Computed values

When YGaF₆ (space group R-3, no. 148) is calculated with PET-MAD-S 1.6 (machine-learned potential), the volume is 14.6 Å³ per atom.

We ran CHGNet 0.3.0 (machine-learned potential) on M'-yttrium tantalate and found that its volume is 12.7 Å³ per atom. As measured, YTaO4 (P2/c) has a volume of 12.22 Å³/atom (diffraction).